Calculated properties

WC gives NiP (nickel phosphide) (space group Pbca) (remark: doubtful: it includes the strain energy of another functional's geometry) a formation energy of -0.49 eV per atom. DFT (PBE) gives the (0001) alpha-O₃Rh₂ surface (thickness t = 4.6 Å) (remark: doubtful: it includes the strain energy of another functional's geometry) a surface energy of 1.11 J/m². r2SCAN meta-GGA gives the (110) zinc blende InSb surface (thickness t = 13.8 Å) a CBM depth below vacuum of 3.95 eV. In the lab, it shows an electron affinity of 4.59 eV (single crystal, (110) face, photoelectric threshold minus gap). revPBE gives spinel Cr₂FeO₄ (remark: doubtful) an average DOS within approximately ±0.4 eV of the Fermi level of 0.414 states/eV per atom and a spin polarization ratio near the Fermi energy of 94.34 %. HSE06@PBE predicts that OSeZr (space group P4/nmm) has a calculated min. direct gap of 1.593 eV. SevenNet-0 (machine-learned potential) gives NaLi₇HfO₆ (sodium lithium hafnium oxide) (space group P1) a polycrystalline transverse sound velocity of 3.259 km/s and an elastic Debye temperature θ_D of 504.6 K. DFT (PBEsol) predicts that the (0001) surface of Lu2S3 (space group R-3c) (6.0 Å film) has a mean distance to the closest neighbouring atom of 2.498 angstrom, a geometric slab thickness excluding atomic radii of 3.903 angstrom and a shortest interatomic contact of 2.460 angstrom. r2SCAN+SOC gives NbWO4 (space group P-6m2) (remark: doubtful) an average DOS within approximately ±0.4 eV of the Fermi level of 0.325 states/eV per atom. DFT (PBEsol) gives CoNiSi₄ (cobalt nickel silicide) (space group R3̄m) an average DOS within approximately ±0.4 eV of the Fermi level of 0.203 states/eV per atom. DFT-LDA gives the (11-20) surface of CdZnSe2 (space group P3m1) (4.1 Å film) a CBM depth below vacuum of 3.65 eV. DFT (PBEsol) gives the (11-20) surface of InBPAs (space group P3m1) (3.7 Å film) a CBM depth below vacuum of 4.38 eV. DFT (PBEsol) gives the (100) surface of HfTiGeSi3 (space group C2) (8.6 Å film) (remark: doubtful) an average DOS within approximately ±0.2 eV of the Fermi level of 0.444 states/eV per atom. DFT (PBE) gives the (100) ordered Ge₀.₅Si₀.₅O₂ surface (space group P4̄2₁m) (thickness t = 8.6 Å) a CBM depth below vacuum of 5.31 eV. MACE-MPA-0 (machine-learned potential) predicts that GeN₄Sn₂ (space group I4̄2d) has a bulk elastic modulus of 118 GPa. PET-OMat-S (machine-learned potential) gives an Al_In⁰ center in InGaAl₂N₄ (indium gallium aluminum nitride) (space group P4̄2m) (32-atom simulation cell, with respect to the elemental phases) a formation energy E_f of -3.22 eV. GFN1-xTB (tight binding) gives CSi₇ (space group P4̄3m) an average DOS within approximately ±0.4 eV of the Fermi level of 0.213 states/eV per atom, a Hill shear modulus of 51.77 GPa, a Young's modulus E in the Hill approximation of 133.5 GPa, a ΔE_mix vs. Fd3̄m C and Fd3̄m Si of 172.7 meV per atom, a polycrystalline Poisson's ratio ν (Hill average) of 0.290 and a calculated Vickers hardness (empirical relation) of 7.817 GPa. DFT (PBEsol) predicts that In2GaP3 (space group Cmc21) has a formation energy of -0.27 eV per atom. DFT (PBEsol) gives the (101̄0) BCFe surface (space group P6₃mc) (thickness t = 9.4 Å) (remark: doubtful: the cells may differ in a second way, such as a distortion that only some of them made, so their differences needn't come from the stated change) a work function of 4.10 eV. PET-OMat-S (machine-learned potential) predicts that the (112̄0) AsGa₃PSb surface (space group P3m1) (thickness t = 6.1 Å) has a surface energy of 0.51 J/m². PET-MAD-S 1.6 (machine-learned potential) predicts that a Ge_Si⁰ center (next to 4 C) in C₂GeSi₂Sn (space group P3m1) (24-atom simulation cell, with respect to the elemental phases) has a formation energy E_f of 0.72 eV. PW91 gives a V_Se⁰ center in ordered SnSe₀.₅Te₀.₅ (space group R3̄m) (28-atom simulation cell) a largest local spin magnetic moment μ_spin of 0.000 μ_B. DFT (PBEsol) predicts that a (0001) film of Co (about 12 Å thick, with Ru for the outermost Co) has an average DOS within approximately ±0.2 eV of the Fermi level of 1.155 states/eV per atom, a spin polarization ratio near the Fermi energy of -19.62 % and a largest local spin magnetic moment μ_spin of 1.660 μ_B. HSE06 hybrid DFT gives N₂OSiTi (space group Cc) a calculated energy band gap of 3.80 eV. rVV10 predicts that ordered Sn₀.₅Ge₀.₅Se₂ (space group C2/m) has a calculated energy band gap of 0.00 eV. DFT (PBEsol) gives a (001) film of intermetallic CuAuSn (about 13 Å thick, with antimony in place of the outermost tin) an average DOS within approximately ±0.2 eV of the Fermi level of 0.403 states/eV per atom. DFT (PBEsol) gives AlGaNP (space group P3m1) (remark: doubtful) a Hill shear modulus of 54.66 GPa, a Young's modulus E in the Hill approximation of 140.6 GPa, a stiffness matrix element C11 of 169.9 GPa, a stiffness matrix element C12 of 75.39 GPa, a stiffness matrix element C13 of 60.50 GPa and a stiffness matrix element C33 of 267.8 GPa. DFT (PBEsol) gives AlLiO₆Si₂ (space group C2/c) an average bond length from Li to its 6 closest atoms of 2.202 angstrom. RPBE predicts that a Cl_O center (next to 1 Cd, 1 Mg and 4 Zn) in Mg₂CdZnO₄ (magnesium cadmium zinc oxide) (space group P4mm) (1/16 substitution) (remark: doubtful: it includes the strain energy of another functional's geometry) has a substitution energy of 3.09 eV. DFT (PBE) gives Hf₃S₆SeSn₃Te₅ (space group P31m) (remark: doubtful: it includes the strain energy of another functional's geometry) a formation energy of -0.70 eV per atom. PET-OMAD-S (machine-learned potential) predicts that a Cᵢ⁰ center in C₃GeSi₄ (space group P4̄3m) (32-atom simulation cell, with respect to the elemental phases) has a formation energy E_f of 1.40 eV. vdW-DF-cx gives BaZnBO3F (space group P-6) a calculated energy band gap of 3.76 eV. Measurements on it find an optical gap of 5.56 eV (UV cut-off). DFT (PBEsol) gives the (010) ordered CuCl₀.₅Br₀.₅ surface (space group Pmc2₁) (thickness t = 13.2 Å) a CBM depth below vacuum of 4.19 eV.